Calculated properties

Cd2Br3Cl3 (C2), at 1.5 GPa; HSE06; calculated VBM–CBM gap: 3.58 eV
alpha-PbO2-type germanium dioxide (#60), applied [010]–[100] shear of +3%; PBEsol; static dielectric constant: 14.4; vs experimental value: unstrained GeO2 (P42/mnm): static permittivity = 14.5 (single crystal, in the basal plane, infrared reflectance)
trigonal Sc3GeS2 (#164); PET-OMAD-S (machine-learned potential); elastic constant C44: 80.43 GPa; Poisson's ratio (Hill): 0.272; polycrystalline longitudinal sound velocity: 6.260 km s⁻¹; S-wave velocity of the polycrystalline material: 3.505 km s⁻¹; Debye temperature from elastic wave velocities: 442.3 K
cubic Pd3Cd (#221); HISS; density of states within about 0.2 eV of the Fermi energy: 0.598 states/eV per atom
trigonal Zr2PtS3Se3 (#156); PBEsol (remark: doubtful: the gap is so narrow that the bands may be inverted); effective mass of electrons: 0.54 m0
ScCuSi (P63/mmc), -0.8% biaxial strain in the (0001) plane; HSE06; density of states within about 0.2 eV of the Fermi energy: 0.268 states/eV per atom; strain energy: 1.580 meV per atom; average in-plane normal stress (+ tensile, − compressive): -2.011 GPa
orthorhombic Nb2TaTiSi2 (#71); r²SCAN+SOC; density of states within about 0.4 eV of the Fermi energy: 0.512 states/eV per atom
Fe6AlGe (P4/mmm); MACE-MPA-0 (machine-learned potential); V/N: 12.0 Å³ per atom
LaAgCuZn3 (P-6m2); PBEsol; ab-plane ρ × λ: 13.16 10⁻¹⁶ Ω m²; ρ × λ parallel to the c axis: 11.99 10⁻¹⁶ Ω m²; Poisson's ratio (Hill): 0.305; polycrystalline longitudinal sound velocity: 4.313 km s⁻¹; S-wave velocity of the polycrystalline material: 2.285 km s⁻¹; Debye temperature from elastic wave velocities: 292.5 K
monoclinic Al2Ga2N3P (#8); PET-MAD-S 1.6 (machine-learned potential); V/N: 12.9 Å³ per atom
Ag2AcLaSe4 (P2/m); r2SCAN (remark: without LO-TO splitting); top zone-centre optical mode: 165 cm^-1
tetragonal Hf3CO2 (#139), with the lattice vectors of Hf3CN2; BEEF-vdW; density of states within about 0.2 eV of the Fermi energy: 0.362 states/eV per atom
monoclinic Pd5Sn (#5), with the lattice vectors of Ag5Sn; mBEEF; density of states within about 0.2 eV of the Fermi energy: 0.751 states/eV per atom
tetragonal Zr2CuSn (#123), with the lattice vectors of Ti2CuSn; optPBE-vdW (remark: without LO-TO splitting); top zone-centre optical mode: 288 cm^-1
orthorhombic TiSnO4 (#65), with the lattice vectors of HfSnO4; DD-RSH-CAM; calculated VBM–CBM gap: 3.96 eV
tetragonal Rb2MnCl5Br (#107); r2SCAN; effective mass of electrons: 0.84 m0